{"formula": "Cs3 Rb1", "sg": "Fm-3m", "case": "+2% biaxial strain in the (111) plane", "xc": "PBE", "calculated bandgap energy [eV]": 0.0}
{"formula": "Mo3 Se2 Te6 W1", "sg": "P3m1", "xc": "rev-vdW-DF2", "calculated bandgap energy [eV]": 0.2}
{"formula": "alpha-quartz-type ferric orthophosphate", "case": "-1% biaxial strain in the (11-20) plane", "xc": "PBEsol", "remark": "not the ground state", "calculated bandgap energy [eV]": 1.2}
{"formula": "Mg3 S2 Se2 Zn1", "sg": "P3m1", "case": "on the lattice of Cd3ZnS2Se2", "xc": "HSE06", "calculated bandgap energy [eV]": 2.9}
{"formula": "HfZrTiN3", "sg": "P3m1", "case": "-0.5% biaxial strain in the (0001) plane", "xc": "SCAN", "calculated bandgap energy [eV]": 0.0}
{"formula": "C1 N3 V2 W2", "sg": "Pmm2", "xc": "optB88-vdW", "calculated bandgap energy [eV]": 0.0}
{"formula": "BAlP2", "sg": "P-4m2", "case": "+3% shear strain between [110] and [001]", "xc": "r²SCAN+rVV10", "calculated bandgap energy [eV]": 0.8}
{"formula": "Ga1 In5 S1 Se5", "sg": "P3m1", "case": "-1.5% uniaxial strain along [1-100]", "xc": "PBE+D3", "calculated bandgap energy [eV]": 0.4}
{"formula": "trigonal Se", "sg": "P3221", "case": "+3% uniaxial strain along [11-20], other dimensions held", "xc": "rSCAN", "calculated bandgap energy [eV]": 0.7, "experiment": "unstrained Se (P3121): band gap 1.8 eV (0 K)"}
{"formula": "wurtzite beryllium monosulfide", "xc": "revPBE+D3(BJ)", "calculated bandgap energy [eV]": 5.0, "experiment": "BeS (F-43m): band gap 5.5 eV"}
{"formula": "As1 Ga2 P1", "sg": "Pmc21", "case": "+3.6% uniaxial strain along [010], other dimensions held", "xc": "HSE06@PBE", "calculated bandgap energy [eV]": 1.2, "experiment": "unstrained GaP0.5As0.5 (alloy, F-43m): band gap 2.05 eV"}
{"formula": "N3 V1 Zr2", "sg": "C2/m", "case": "+1% biaxial strain in the (001) plane", "xc": "PBEsol", "calculated bandgap energy [eV]": 0.0}
{"formula": "anti-Th3P4-type La4Sb3", "case": "-1.6% uniaxial strain along [111]", "xc": "PW91", "calculated bandgap energy [eV]": 0.0, "experiment": "unstrained La4Sb3 (anti-Th3P4 type, I-43d): band gap 0 eV (a metal, no gap)"}
{"formula": "P4 Pd1 Zn1", "sg": "Pc", "xc": "PBEsol", "calculated bandgap energy [eV]": 0.5}
{"formula": "Al1 In5 Pt3", "sg": "P3m1", "case": "-1.5% uniaxial strain along [0001]", "xc": "PW91", "calculated bandgap energy [eV]": 0.0}
{"formula": "Ti3NiSi8", "sg": "Pm-3m", "xc": "SCAN", "calculated bandgap energy [eV]": 0.0}
{"formula": "Ge1 O8 Si3", "sg": "Cmmm", "case": "-1.5% biaxial strain in the (010) plane", "xc": "r2SCAN", "calculated bandgap energy [eV]": 4.7}
{"formula": "Cu2 La1 Sb4 Y1", "sg": "P4mm", "case": "-2.4% uniaxial strain along [100]", "xc": "LDA", "calculated bandgap energy [eV]": 0.0}
{"formula": "Ag1 Ga1 S1 Se1", "sg": "C2", "case": "I212121 order", "xc": "r2SCAN", "calculated bandgap energy [eV]": 1.0, "experiment": "Ag1 Ga1 S1 Se1 (alloy, I-42d): band gap 2.33 eV (nanostructure, UV-vis absorption edge extrapolation)"}
{"formula": "Hf1 Pt1 Se2 Te2", "sg": "P2/m", "xc": "PBE+D3(BJ)", "calculated bandgap energy [eV]": 0.0}
{"formula": "Al1 Ga1 N6 Sc4", "sg": "C2/m", "case": "+0.8% biaxial strain in the (001) plane", "xc": "PBEsol0", "calculated bandgap energy [eV]": 2.4}
{"formula": "Cr1 Mo1 N2", "sg": "P63/mmc", "xc": "PBEsol", "calculated bandgap energy [eV]": 0.0}
{"formula": "Al1 Ga4 In1 N6", "sg": "P3m1", "xc": "PBE", "calculated bandgap energy [eV]": 0.9}
{"formula": "B2NP", "sg": "Cm", "xc": "HSEsol", "calculated bandgap energy [eV]": 0.8}
{"formula": "Cu1 In1", "sg": "R-3m", "xc": "LDA+SOC", "calculated bandgap energy [eV]": 0.0}
{"formula": "O8 Pb2 Te1 W1", "sg": "I-4", "case": "on the lattice of Ba2WTeO8", "xc": "PBEsol", "calculated bandgap energy [eV]": 2.5}
{"formula": "Cd1 Pb1 Se1 Te1", "sg": "R3m", "xc": "HSE06", "calculated bandgap energy [eV]": 0.5}
{"formula": "wurtzite aluminum monophosphide", "sg": "P63mc", "case": "+3% uniaxial strain along [11-20]", "xc": "HSE06", "calculated bandgap energy [eV]": 2.2, "experiment": "unstrained AlP (zincblende, F-43m): band gap 2.4 eV (indirect)"}
{"formula": "tetragonal CuMnAs", "sg": "P4/nmm", "xc": "PBEsol", "calculated bandgap energy [eV]": 0.0}
{"formula": "NaLaHf2O6", "sg": "Cmmm", "xc": "PBEsol+U", "calculated bandgap energy [eV]": 2.9}
{"formula": "sodium monoxide", "sg": "Pn-3m", "xc": "GW (G0W0 from PBE)", "calculated bandgap energy [eV]": 1.2}
{"formula": "Cd3Ga2SnO8", "sg": "Cm", "case": "+2% biaxial strain in the (100) plane", "xc": "PBE", "calculated bandgap energy [eV]": 0.4}